Simulation summary

- scheelite-type NaReO4, (001) facet, 8.7 Å film: r²SCAN CBM depth below vacuum 4.56 eV
- NiSi2 in Fm-3m, #225, (111) facet, 9.4 Å film: GGA-PBE WF 4.42 eV; vs observed: NiSi2 (Fm-3m): work function 5.03 eV
- FeNi6Sb in P4/mmm, #123, neutral Ni vacancy (next to 4 Fe and 8 Ni), 32-atom cell: GGA-PBEsol average nearest-neighbor outward relaxation at the defect site -0.034 Å, largest host-atom relaxation distance 0.046 Å
- Zn3S2Se in P3m1, #156, (11-20) facet, 5.8 Å film: GGA-PBEsol CBM depth below vacuum 3.70 eV
- Ni3Al2 in P4/mmm, #123, Cu incorporated on the Ni sublattice (next to 4 Al and 10 Ni), 1 in 24: GGA-PBEsol (remark: doubtful) total magnetization of the cell 0.399 μB
- BN in Fmm2, #42, atomically thin sheet, 2 layers: GLLB-SC calculated lowest direct band-gap energy E_dir 7.352 eV; vs observed: BN (hexagonal (layered), P63/mmc): smallest direct gap 6.42 eV (film, 300 K, photocurrent excitation spectroscopy)
- SnGe2SeTe2 in Cm, (010) surface, 8.3 Å film: r²SCAN CBM depth below vacuum 4.01 eV
- InGaAl2SeS5 in Pm, #6: HSE calculated bandgap 1.89 eV
- Al2Cu in P-3m1, #164, (10-10) facet, 14.7 Å film: GGA-PBEsol surface energy per unit area 1.24 J m-2
- WMoO6 in Pmn21, #31, atomically thin sheet, 2 layers: r2SCAN+rVV10 CBM depth below vacuum 7.46 eV
- SiO2 in C2, Al substituting for Si (site 3 of 3), 1 in 8: PBE+D3 total magnetization of the cell 1 μB, largest on-site spin moment 0.160 μB
- CrOCl in Pmmn, #59, atomically thin sheet, 1 layer: rev-vdW-DF2 energy of cleavage 0.22 J m-2
- TiAl2 in Cmmm, (010) surface, 18.2 Å film: GGA-PBE WF 4.25 eV
- alpha-SnO, Al incorporated on the Sn sublattice, under -0.75% of biaxial strain in the (001) plane, 1 in 16: PBE+D3(BJ) mean density of states in a window of roughly ±0.4 eV centred on E_F 0.089 states/eV per atom
- Sc2Te3 in R-3m, #166, atomically thin sheet, 1 layer: MACE-MPA-0+D3(BJ) (machine-learned potential) energy of cleavage 0.39 J m-2
- MgCd2ZnS2O2 in Amm2, #38: GGA-PBEsol ΔH_f -1.18 eV/atom
- L10 NiFe in P4/mmm, #123, (110) facet, 14.0 Å film: GGA-PBEsol WF 4.71 eV
- orthorhombic NiGe in Pnma, #62, (100) facet, 10.6 Å film: GGA-PBEsol WF 4.71 eV
- K2Pt4Se3S3 in Cm, #8, neutral Se vacancy (site 1 of 2), 24-atom cell: GGA-PBE average nearest-neighbor outward relaxation at the defect site -0.108 Å, largest host-atom relaxation distance 0.378 Å
- pyrite-type ZnSe2 in Pa-3: HSE06@PBE calculated bandgap 1.65 eV
- zinc-blende AlP, (110) facet, 7.8 Å film: r²SCAN (remark: doubtful: it includes the strain energy of another functional's geometry) surface energy per unit area 1.03 J m-2
- ZrTi2O in Cmmm, #65, (100) facet, 4.7 Å film: GGA-PBE surface energy per unit area 1.74 J m-2
- CsRbH2 in R-3m, #166, (11-20) facet, 11.0 Å film: HSE06@PBE CBM depth below vacuum 0.78 eV
- AuAg3 in P63/mmc, #194, (0001) facet, 4.7 Å film: GGA-PBEsol mean nearest-neighbor separation 2.865 Å, geometric slab thickness excluding atomic radii 2.398 Å, closest atom–atom distance 2.865 Å